DFT results

| compound | space group | system | lab value | method | remark | result |
|---|---|---|---|---|---|---|
| trigonal Te | - | ε_[112̄0] = +0.8%, uniaxial | unstrained Te (hexagonal (trigonal) tellurium, P3121): highest zone-centre phonon 141.1 cm⁻¹ (Raman) | PBEsol+D3 | without LO-TO splitting | top optical phonon 131 cm-1 |
| ScInAlN₃ | P3m1, No. 156 | ε_[112̄0] = +1.5%, uniaxial | - | DFT (PBEsol) | doubtful: the result may have an error that comes from the set-up or the analysis | mean electron mass 0.58 m_e |